Calculated properties

PBEsol predicts that Co$_{7}$P$_{4}$ (space group P$\bar{6}$m2) has a lattice parameter a of 6.501 Å and a lattice constant c of 3.173 Å. r2SCAN predicts that Co at the Pd position (CoPd) (site 1 of 4) in Ag$_{2}$Pd$_{9}$Mn (space group P4/mmm) (1/18 substitution) has a lattice parameter a of 3.925 Å, a lattice constant c of 11.78 Å, an average of the 12 shortest interatomic distances from the doping site of 2.710 Å and a relative variation of the volume per atom of -0.760 %. r2SCAN predicts that Co at the Hf position (CoHf) in OII-HfO$_{2}$ (25% Co doping) has a lattice parameter a of 5.886 Å, a b-axis lattice constant of 3.215 Å, a lattice constant c of 6.244 Å, an average of the 9 shortest interatomic distances from the doping site of 2.280 Å and a relative variation of the volume per atom of -1.112 %. r2SCAN predicts that Sc substituting for Zr in ZrPt5Sb (space group P4/mmm) (1 in 4) has a lattice parameter a of 4.022 Å, a lattice constant c of 7.623 Å, an average of the 12 shortest interatomic distances from the doping site of 2.831 Å and a relative variation of the volume per atom of -0.559 %. r2SCAN gives Ga substituting for Zn in Sc4AgZn2In (space group R-3m) (1 in 8) a lattice parameter a of 4.829 Å, a lattice constant c of 23.67 Å, an average of the 14 shortest interatomic distances from the doping site of 3.161 Å and a relative variation of the volume per atom of 0.048 %. r2SCAN predicts that BiPd$_{3}$ (space group Pmma) has a lattice parameter a of 9.472 Å, a b-axis lattice constant of 5.797 Å and a lattice constant c of 5.031 Å. In experiments on BiPd3 (Pmma), a = 9.393, b = 5.752, c = 4.954 Å (cell quoted from ICSD entry 58839, on the paper's own axes). r2SCAN gives Mn$_{2}$La$_{2}$BaO$_{7}$ (space group I4/mmm) a lattice parameter a of 3.935 Å and a lattice constant c of 20.63 Å. r2SCAN predicts that Ru at the In position (RuIn) in hexagonal InNi$_{3}$ (1/6 substitution) has a lattice parameter a of 5.240 Å, a lattice constant c of 4.189 Å, an average of the 12 shortest interatomic distances from the doping site of 2.563 Å and a relative variation of the volume per atom of -1.652 %. r2SCAN predicts that Sn at the Ge position (SnGe) in Cu$_{2}$GeS$_{3}$ (space group Imm2) (1/5 substitution) has a lattice parameter a of 3.774 Å, a b-axis lattice constant of 11.18 Å, a lattice constant c of 5.297 Å, an average of the 4 shortest interatomic distances from the doping site of 2.453 Å and a relative variation of the volume per atom of 1.773 %. r2SCAN gives Al$_{2}$LaBaO$_{6}$ (space group P4/mmm) a lattice parameter a of 3.857 Å, a lattice constant c of 7.658 Å, a D$_{calc}$ of 6.213 g/cm³, an average distance from each atom to its closest neighbor of 2.071 Å and an average distance between Ba and its 12 nearest neighbours of 2.779 Å. r2SCAN gives Ta at the W position (TaW) in WZnN$_{2}$ (space group P6$_{3}$mc) (1/8 substitution) a lattice parameter a of 2.941 Å, a lattice constant c of 11.44 Å, an average of the 6 shortest interatomic distances from the doping site of 2.139 Å and a relative variation of the volume per atom of 0.835 %. r²SCAN+rVV10 gives ScGeTe$_{3}$ (space group P2$_{1}$/m) a lattice parameter a of 7.329 Å, a b-axis lattice constant of 3.948 Å, a lattice constant c of 10.24 Å, a D$_{calc}$ of 5.611 g/cm³, an average distance from each atom to its closest neighbor of 2.784 Å and a lattice angle β of the conventional cell of 91.66 degrees. r2SCAN gives L12 Fe3Ga (space group Pm-3m) a lattice parameter a of 3.642 Å, a D$_{calc}$ of 8.156 g/cm³, an average distance from each atom to its closest neighbor of 2.575 Å and an average distance between Ga and its 12 nearest neighbours of 2.575 Å. Measurements on it find a = 3.679 Å (diffraction). r2SCAN predicts that AlInPAs (space group Cm) has a lattice parameter a of 17.85 Å, a b-axis lattice constant of 4.080 Å and a lattice constant c of 8.194 Å. r2SCAN predicts that IrTiGe (space group P$\bar{6}$2c) has a lattice parameter a of 6.859 Å and a lattice constant c of 6.827 Å. r2SCAN predicts that Ge substituting for Cu in 2H-CuAlO2 (space group P63/mmc) (1 in 8) has a lattice parameter a of 2.833 Å, a lattice constant c of 11.48 Å, an average of the 2 shortest interatomic distances from the doping site of 2.028 Å and a relative variation of the volume per atom of 0.736 %. r2SCAN gives SnGe11 (space group R3) a lattice parameter a of 7.016 Å and a lattice constant c of 20.07 Å. r2SCAN predicts that C substituting for N (site 2 of 2) in Hf5N4 (space group R-3m) (1 in 16) has a lattice parameter a of 3.196 Å, a lattice constant c of 39.42 Å, an average of the 6 shortest interatomic distances from the doping site of 2.260 Å and a relative variation of the volume per atom of 0.440 %. r2SCAN predicts that Ag at the Ca position (AgCa) in NbCaO$_{3}$ (space group R3c) (1/6 substitution) has a lattice parameter a of 5.593 Å, an average of the 6 shortest interatomic distances from the doping site of 2.670 Å and a relative variation of the volume per atom of -0.654 %. HSE06 predicts that Sr at the K position (SrK) in TiAg$_{2}$K$_{2}$Se$_{4}$ (space group C222) (1/8 substitution) has a lattice parameter a of 6.161 Å, a b-axis lattice constant of 13.55 Å, a lattice constant c of 6.129 Å, an average of the 18 shortest interatomic distances from the doping site of 3.893 Å and a relative variation of the volume per atom of -0.952 %. r2SCAN gives Se at the P position (SeP) (site 2 of 2) in Ga$_{4}$NP$_{2}$As (space group Cm) (1/8 substitution) a lattice parameter a of 12.35 Å, a b-axis lattice constant of 3.766 Å, a lattice constant c of 6.482 Å, an average of the 4 shortest interatomic distances from the doping site of 2.498 Å and a relative variation of the volume per atom of 1.485 %. r2SCAN gives K2FeO6I (space group Fm-3m) (remark: not the ground state) a lattice parameter a of 7.847 Å. r2SCAN predicts that In$_{7}$P$_{4}$As$_{3}$ (space group P1) has a lattice parameter a of 4.239 Å, a b-axis lattice constant of 9.468 Å and a lattice constant c of 10.37 Å. PBEsol gives Eu at the Ga position (EuGa) in NaCl-type GaN (1/27 substitution) a lattice parameter a of 4.257 Å, an average of the 6 shortest interatomic distances from the doping site of 2.289 Å and a relative variation of the volume per atom of 2.668 %. r²SCAN+D3(BJ) gives Au at the Pd position (AuPd) in Nb$_{2}$PdS$_{4}$Se$_{2}$ (space group C2/m) (1/5 substitution) a lattice parameter a of 12.13 Å, a b-axis lattice constant of 3.313 Å, a lattice constant c of 9.965 Å, an average of the 4 shortest interatomic distances from the doping site of 2.426 Å and a relative variation of the volume per atom of 0.527 %. r2SCAN predicts that S at the O position (SO) in GeCu$_{2}$O$_{4}$ (space group C2/c) (1/16 substitution) has a lattice parameter a of 7.942 Å, a b-axis lattice constant of 7.935 Å, a lattice constant c of 6.414 Å, an average of the 3 shortest interatomic distances from the doping site of 2.181 Å and a relative variation of the volume per atom of 6.178 %. r2SCAN predicts that Si substituting for Ti in Ti2AlC MAX phase (space group P63/mmc) (1 in 16) has a lattice parameter a of 3.043 Å, a lattice constant c of 13.65 Å, an average of the 3 shortest interatomic distances from the doping site of 1.982 Å and a relative variation of the volume per atom of -1.238 %. r²SCAN+rVV10 predicts that Mo$_{3}$TiS$_{5}$Se$_{3}$ (space group Cm) has a lattice parameter a of 25.57 Å, a b-axis lattice constant of 3.253 Å and a lattice constant c of 5.675 Å. r2SCAN predicts that Ta at the Mo position (TaMo) in Chevrel-phase Mo$_{3}$Te$_{4}$ (1/12 substitution) has a lattice parameter a of 10.46 Å, a lattice constant c of 11.90 Å, an average of the 9 shortest interatomic distances from the doping site of 2.827 Å and a relative variation of the volume per atom of -0.025 %. r2SCAN gives CdZnSi2P4 (space group I-4) a lattice parameter a of 5.526 Å and a lattice constant c of 10.52 Å. r2SCAN gives Rh at the Co position (RhCo) (11-fold site) in Co$_{6}$CaAs$_{4}$ (space group P$\bar{6}$m2) (1/18 substitution) a lattice parameter a of 6.787 Å, a lattice constant c of 3.629 Å, an average of the 11 shortest interatomic distances from the doping site of 2.636 Å and a relative variation of the volume per atom of 1.145 %. r²SCAN+rVV10 gives ReCl$_{3}$ (space group R$\bar{3}$m) a lattice parameter a of 10.21 Å and a lattice constant c of 20.30 Å. As measured, it has a = 10.33, c = 20.36 Å (diffraction).